Computed values

Sr4Fe4O11 (space group Cmmm) / PBEsol (remark: not the ground state) / density of electronic states g(E) within roughly 0.4 eV on either side of the Fermi level 0.403 states/eV per atom / spin polarisation near the Fermi level -38.49 % / largest atomic spin magnetic moment 2.797 μ_B; vs experiment: ordered moment 3.55 μB (orthorhombic oxygen-vacancy-ordered perovskite, powder, for Fe, neutron diffraction)
Cu3Au-type InPt3 / r2SCAN+D3(BJ)+SOC / density of electronic states g(E) within roughly 0.4 eV on either side of the Fermi level 0.653 states/eV per atom
Pt7Cu (space group Fm-3m), Sn substituting for Cu, 25% Sn / SOGGA11 (remark: doubtful) / density of electronic states g(E) within roughly 0.4 eV on either side of the Fermi level 1.109 states/eV per atom
NbTa2N3 (space group P-6), Mo-for-Nb substitution, 1-in-6 replacement / PBEsol / density of electronic states g(E) within roughly 0.4 eV on either side of the Fermi level 0.193 states/eV per atom
pyrite iridium(IV) oxide / HSE06 / density of electronic states g(E) within roughly 0.4 eV on either side of the Fermi level 0.530 states/eV per atom
A15 AuTa3 (space group Pm-3n), As-for-Au substitution, 1-in-8 replacement / AM05 / density of electronic states g(E) within roughly 0.4 eV on either side of the Fermi level 1.034 states/eV per atom
Sn4AgPd (space group P4/mmm), Pb-for-Sn substitution, 1-in-16 replacement / PBEsol (remark: doubtful) / density of electronic states g(E) within roughly 0.4 eV on either side of the Fermi level 0.464 states/eV per atom
InSr3O (space group Pmma), neutral Sr vacancy (9-fold site), 30-atom supercell / SOGGA / density of electronic states g(E) within roughly 0.4 eV on either side of the Fermi level 0.543 states/eV per atom
AlCuTi6 (space group P-6m2), neutral Al antisite on the Ti site (site 1 of 2), 24-atom supercell / LDA / density of electronic states g(E) within roughly 0.4 eV on either side of the Fermi level 1.300 states/eV per atom
LaLuO2 (space group R-3m) / r2SCAN+D3(BJ)-ATM / density of electronic states g(E) within roughly 0.4 eV on either side of the Fermi level 0.225 states/eV per atom
Ga2Fe2YC (space group P4/mmm), neutral C vacancy, 24-atom supercell / r2SCAN (remark: doubtful: the cells may be in different spin or electronic states, so their differences needn't come from the stated change) / density of electronic states g(E) within roughly 0.4 eV on either side of the Fermi level 0.495 states/eV per atom / total magnetization of the cell 16.33 μ_B
Rh2SrSiAs (space group I4mm), neutral Si vacancy, 25-atom supercell / r2SCAN / density of electronic states g(E) within roughly 0.4 eV on either side of the Fermi level 0.426 states/eV per atom
NiAl2 (space group I4/mmm), In substituting for Al (10-fold site), 1 in 20 / HSE06 / density of electronic states g(E) within roughly 0.4 eV on either side of the Fermi level 0.301 states/eV per atom
MnCuBaSe3 (space group Cmcm) / BLYP / density of electronic states g(E) within roughly 0.4 eV on either side of the Fermi level 0.390 states/eV per atom / spin polarisation near the Fermi level 79.24 % / largest atomic spin magnetic moment 3.817 μ_B
AgLa2Sr (space group P4mm) / HSE06 / density of electronic states g(E) within roughly 0.4 eV on either side of the Fermi level 0.997 states/eV per atom
GdMg3 (space group Fm-3m), neutral Mg antisite on the Gd site, 32-atom supercell / MS0 (remark: not the ground state; doubtful) / density of electronic states g(E) within roughly 0.4 eV on either side of the Fermi level 0.460 states/eV per atom / spin polarisation near the Fermi level -2.29 % / total magnetization of the cell 36.9 μ_B / largest atomic spin magnetic moment 7.268 μ_B
Zr3Se2Te4 (space group P-3m1), Bi substituting for Se, 1 in 8 / HSE06+D3(BJ) / density of electronic states g(E) within roughly 0.4 eV on either side of the Fermi level 0.211 states/eV per atom
CoSc2Si2 (space group P4/mbm) / PBEsol / density of electronic states g(E) within roughly 0.4 eV on either side of the Fermi level 0.700 states/eV per atom
AlRh4 (space group I4/m) / HSE06 / density of electronic states g(E) within roughly 0.4 eV on either side of the Fermi level 0.589 states/eV per atom / isotropic shear modulus μ (Hill approximation) 117.3 GPa / polycrystalline Young's modulus (Hill) 304.5 GPa / elastic modulus C11 366.9 GPa / elastic modulus C12 199.5 GPa / elastic modulus C13 193.2 GPa
La2PAs (space group P4/mmm), neutral As vacancy, 32-atom cell / r2SCAN / density of electronic states g(E) within roughly 0.4 eV on either side of the Fermi level 0.265 states/eV per atom
V5Ta5Ge6 (space group Amm2), Ga-for-Ge substitution (site 2 of 4), 1-in-12 replacement / PBEsol / density of electronic states g(E) within roughly 0.4 eV on either side of the Fermi level 0.683 states/eV per atom
InPd6Sb (space group P4/mmm), neutral In antisite on the Sb site, 32-atom supercell / rev-vdW-DF2 / density of electronic states g(E) within roughly 0.4 eV on either side of the Fermi level 0.594 states/eV per atom
Sn4V6Zr (space group C2/m) / SCAN+rVV10 / density of electronic states g(E) within roughly 0.4 eV on either side of the Fermi level 0.562 states/eV per atom
Nb8Pd (space group I4/mmm), neutral H interstitial, 27-atom cell / PBEsol / density of electronic states g(E) within roughly 0.4 eV on either side of the Fermi level 0.848 states/eV per atom
W2V5Ti (space group I4/mmm) / PBEsol / density of electronic states g(E) within roughly 0.4 eV on either side of the Fermi level 1.381 states/eV per atom
PtNb (space group P4/mmm) / HISS / density of electronic states g(E) within roughly 0.4 eV on either side of the Fermi level 0.407 states/eV per atom
TaNb6C3N4 (space group Cm), neutral Ta-on-Nb antisite (site 6 of 6), 42-atom cell / HSE06 / density of electronic states g(E) within roughly 0.4 eV on either side of the Fermi level 0.380 states/eV per atom
NiV (space group P4/nmm) / HSE06 / density of electronic states g(E) within roughly 0.4 eV on either side of the Fermi level 0.560 states/eV per atom
Ta3MoGa2C2 (space group P3m1), Ge substituting for Ga (next to 6 Ga and 6 Ta), 1 in 8 / r2SCAN / density of electronic states g(E) within roughly 0.4 eV on either side of the Fermi level 0.405 states/eV per atom
CoNi3Si8 (space group Cmmm) / LAK / density of electronic states g(E) within roughly 0.4 eV on either side of the Fermi level 0.154 states/eV per atom
Sc3MgS (space group Pm-3m) / SOGGA / density of electronic states g(E) within roughly 0.4 eV on either side of the Fermi level 0.906 states/eV per atom
ordered In1.5Al0.5NAs (space group Cm), Ge-for-In substitution (next to 1 N), 1-in-12 replacement / HISS / density of electronic states g(E) within roughly 0.4 eV on either side of the Fermi level 0.062 states/eV per atom